{"formula": "SnO", "sg": "Pmn2₁, orthorhombic", "case": "(100)-plane biaxial strain: -1%", "xc": "rev-vdW-DF2", "volume [Å³ per atom]": 18.7, "experiment": "unstrained SnO (P4/nmm): volume 17.48 Å³/atom (diffraction)"}
{"formula": "Ti₄CuRh", "sg": "P4/mmm, tetragonal", "xc": "AM05+SOC", "density of states within about 0.2 eV of the Fermi level [states/eV per atom]": 0.602}
{"formula": "Pt₄AgPdPb₂", "sg": "I4/mmm, tetragonal", "xc": "OFR2", "density of states within about 0.2 eV of the Fermi level [states/eV per atom]": 0.473}
{"formula": "1T-HfSe2", "sg": "P-3m1", "xc": "r2SCAN+rVV10", "electron effective mass [electron masses]": 0.49}
{"formula": "Be2Zn3S5", "sg": "R3m", "xc": "PET-MAD-S 1.6+D3(BJ) (machine-learned potential)", "bulk modulus [GPa]": 85}
{"formula": "Ni₄Ru₃Al", "sg": "Pmmm, orthorhombic", "case": "(001)-plane biaxial strain: +0.75%", "xc": "PBEsol", "density of states within about 0.2 eV of the Fermi level [states/eV per atom]": 1.177, "energy relative to the unstrained cell [meV/atom]": 1.292, "mean in-plane stress, positive in tension [GPa]": 2.277}
{"formula": "scheelite-type ErAsO₄", "xc": "HSE06", "remark": "doubtful", "electron effective mass [electron masses]": 0.92}
{"formula": "GaVO4", "sg": "Cmmm", "xc": "HSE06", "bulk modulus [GPa]": 209}
{"formula": "HfZr₂Ag", "sg": "P4/mmm, tetragonal", "xc": "PET-MAD-S 1.6 (machine-learned potential)", "formation energy [eV per atom]": -0.02}
{"formula": "Ba₂CN₂Cl₂", "sg": "C2/m, monoclinic", "xc": "HSE06", "calculated smallest direct gap [eV]": 5.479}
{"formula": "PbS", "sg": "Amm2, orthorhombic", "xc": "HSE06", "calculated smallest direct gap [eV]": 1.235, "experiment": "PbS (rocksalt, Fm-3m): smallest direct gap 0.41 eV (300 K, direct)"}
{"formula": "ordered TiS₁.₂₅Te₀.₇₅", "sg": "P3m1, trigonal", "xc": "HSE06+D3(BJ)", "remark": "doubtful: it includes the strain energy of another functional's geometry", "formation energy [eV per atom]": -1.23}
{"formula": "Pd₆AuCu", "sg": "P4/mmm, tetragonal", "xc": "EAM (force field)", "remark": "without LO-TO splitting", "highest zone-center phonon [cm⁻¹]": 209}
{"formula": "Co₆LiZnGa₄", "sg": "I4/mmm, tetragonal", "case": "(100)-plane biaxial strain: +0.5%", "xc": "HSE06", "calculated band gap [eV]": 0.00}
{"formula": "O", "sg": "C2/m, monoclinic", "case": "pressure: 3 GPa", "xc": "TASK", "remark": "doubtful", "hole mass (harmonic mean over directions) [m_e]": 1.567}
{"formula": "NiAl₃", "sg": "Pmmm, orthorhombic", "case": "(001)-plane biaxial strain: +0.8%", "xc": "EAM (force field)", "volume [Å³ per atom]": 13.9}
{"formula": "PbHfS₃", "sg": "R3c, rhombohedral", "xc": "r2SCAN", "volume [Å³ per atom]": 23.8, "experiment": "PbHfS3 (Pnma): volume 23.40 Å³/atom (diffraction)"}
{"formula": "Ca₃FeNb₂O₉", "sg": "P3̄m1, trigonal", "case": "pressure: 12 GPa", "xc": "MS-B86bl", "magnetic moment [μB per atom]": 0.00}
{"formula": "Rh", "sg": "R-3m", "case": "at 6 GPa", "xc": "r2SCAN", "density of states within about 0.2 eV of the Fermi level [states/eV per atom]": 1.440, "mean Fermi velocity [10⁵ m/s]": 4.214}
{"formula": "Ti6Nb3FeRu2", "sg": "Cmmm", "case": "-4.5% uniaxial strain along [100], other dimensions held", "xc": "HISS", "calculated band gap [eV]": 0.00}
{"formula": "CoGaGe", "sg": "Pnma, orthorhombic", "xc": "LDA", "remark": "doubtful: it includes the strain energy of another functional's geometry", "formation energy [eV per atom]": -0.23}
{"formula": "LuAgSi", "sg": "P-62m", "case": "+3.38% shear strain between [1-100] and [11-20]", "xc": "r2SCAN", "density of states within about 0.2 eV of the Fermi level [states/eV per atom]": 0.128, "energy relative to the unstrained cell [meV/atom]": 4.216, "shear stress [GPa]": 2.119}
{"formula": "ReWS₂Se₂", "sg": "Pm, monoclinic", "xc": "r2SCAN", "density of states within about 0.4 eV of the Fermi level [states/eV per atom]": 0.155}
{"formula": "BaLa5S8", "sg": "I-4", "xc": "r2SCAN", "density of states within about 0.4 eV of the Fermi level [states/eV per atom]": 0.620, "shear modulus (Hill average) [GPa]": 32.74, "Young's modulus (Hill average) [GPa]": 85.04, "elastic constant C11 [GPa]": 120.7, "elastic constant C12 [GPa]": 45.57, "elastic constant C13 [GPa]": 43.87}